Calculated properties

At the DD-r2SCANH level, C14H12O8S4 [P-1, No. 2] (+1% strain applied along the [001] axis) shows a computed band gap of 2.77 eV.

At the r²SCAN level, CoW2Ta2 [I4/mmm, No. 139] (at the lattice parameters of Ta2W2Ru) shows a mean distance to the nearest neighbour of 2.723 Å and a mean distance from the Co site to its 8 nearest neighbours of 2.719 Å.

According to PBEsol, double perovskite WCdBa2O6 [Fm-3m, No. 225] has a lowest optical phonon at the zone centre (negative if imaginary) of -105.8 cm⁻¹, a mean electronic relative permittivity of 4.855, a long-wavelength refractive index (mean over directions) of 2.203 and a birefringence (extraordinary less ordinary index) of 0.000.

At the SCAN+rVV10 level, Ti2VTaSe8 [P-1, No. 2] shows a density of states within about 0.4 eV of the Fermi level of 0.405 states/eV per atom, a spin polarisation near the Fermi level of 55.46 % and a largest spin moment on one atom of 1.737 μB.

According to LDA, GaIn2Mg3Sr3 [P-62m, No. 189] (at the lattice parameters of Ca3Mg3In2Ga) (remark: doubtful) has a density of states within about 0.2 eV of the Fermi level of 0.604 states/eV per atom.

At the PBEsol level, D03 GaMn3 (under an applied pressure of 3 GPa) shows a volume of 11.5 Å³/atom.

At the MS1 level, SrIn [Pm-3m] shows a volume of 34.0 Å³/atom.

According to r²SCAN, Cd2BaP2 [P-3m1, No. 164] ((11-20) in-plane biaxial strain of -1.5%) has a lattice constant a of 4.386 Å, a lattice constant c of 7.487 Å, a density of 5.579 g/cm³, a mean distance to the nearest neighbour of 2.758 Å, a shortest distance from Cd to its first shell of neighbours of 2.644 Å and a longest distance from Cd to its first shell of neighbours of 2.740 Å. As measured, unstrained Cd2BaP2 (P-3m1) has a = 4.402 Å (powder, Guinier X-ray diffraction).

According to r²SCAN, B19 RhMo ((100) in-plane biaxial strain of +2%) has a volume of 14.9 Å³/atom.

At the PET-OMAD-S (machine-learned potential) level, Pd4In3 [R-3] shows an elastic constant C44 of 18.71 GPa, a Poisson's ratio (Hill average) of 0.420, a longitudinal speed of sound in a polycrystal of 3.788 km/s, a transverse speed of sound in a polycrystal of 1.409 km/s and an elastic Debye temperature of 185.9 K.

At the r²SCAN level, cobalt phosphoselenide (CoPSe) [P21/c, No. 14] ((100) in-plane biaxial strain of -1.2%) shows a volume of 14.6 Å³/atom.

At the rev-vdW-DF2 level, Te2Se [R3m, No. 160] (under an applied pressure of 1 GPa) shows a volume of 29.7 Å³/atom.